Calculated properties

At the HSE06 hybrid DFT level, LiClF2 (space group #166) shows a calculated energy band gap of 3.39 eV.

At the DFT-LDA level, Al3Cu2Ti (space group #6) shows a ΔEf of -0.25 eV per atom.

At the AM05 level, ScYNa2SeS3 (space group #6) shows a ΔEf of -1.85 eV per atom.

According to OFR2, Ag2YMg (space group #123) has a volume per atom of 20.5 Å³/atom.

At the DFT (PBEsol) level, rhombohedral KNbO3 (space group R3m) (+4.5% shear strain between [11-20] and [1-100]) (remark: without LO-TO splitting) shows a highest-frequency Γ mode without LO–TO splitting of 576 cm⁻¹. Measurements on unstrained KNbO3 (R3m) find a highest zone-centre phonon of 600 cm⁻¹ (A1(TO) frequency).

According to DFT (PBEsol), Pd5Al (space group P4/mmm) has a DOS near EF (about ±0.2 eV) of 1.170 states/eV per atom, an orientationally averaged unscreened plasma frequency of 5.398 eV, an intraband plasma energy for polarisation parallel to the basal plane of 5.679 eV, an ωp ∥ c of 4.789 eV, a direction-averaged ρλ of 7.761 10⁻¹⁶ Ω m² and a basal-plane ρλ of 6.748 10⁻¹⁶ Ω m².

According to PET-OMat-S (machine-learned potential), orthorhombic indium vanadate (remark: without LO-TO splitting) has a highest-frequency Γ mode without LO–TO splitting of 897 cm⁻¹. Experimentally, it has a highest zone-centre phonon of 918 cm⁻¹ (Raman).

At the r2SCAN meta-GGA level, MgBa2S2BrCl (space group #107) shows a me* of 0.87 m0.

At the DFT (PBEsol) level, Mn2SnTe4 (space group Cmmm) (remark: not the ground state) shows a ΔEf of -0.04 eV per atom.

According to PET-OMat-S (machine-learned potential), Y2NS (space group #194) has a volume per atom of 17.9 Å³/atom.

According to MACE-MPA-0 (machine-learned potential), ordered InP0.8Sb0.2 (space group #44) ((100) plane strained biaxially by -3.6%) has a volume per atom of 27.1 Å³/atom.

According to r2SCAN+D3(BJ), NO2 (space group Im-3) (at 4 GPa) has a volume per atom of 10.6 Å³/atom. Experimentally, NO2 (Im-3) at ambient pressure has a volume of 12.94 Å³/atom (100 K, diffraction).

According to HSE06 hybrid DFT, In2CuAgSe4 (space group #82) (under 4 GPa) has a volume per atom of 24.9 Å³/atom.

According to r2SCAN+D4, CaZnSi2N4 (space group I-4) (remark: doubtful) has a harmonic mean of the directional hole effective masses of 2.997 m0.

According to r2SCAN meta-GGA, ZnFr4As2 (space group #166) (lattice parameters set to Fr4ZnP2 values) has a lowest zone-centre optic mode frequency (negative when imaginary) of 22.84 cm⁻¹.

According to DFT-LDA, Cs3LaLu2S6 (space group Cm) (remark: doubtful) has a harmonic mean of the directional hole effective masses of 0.691 m0.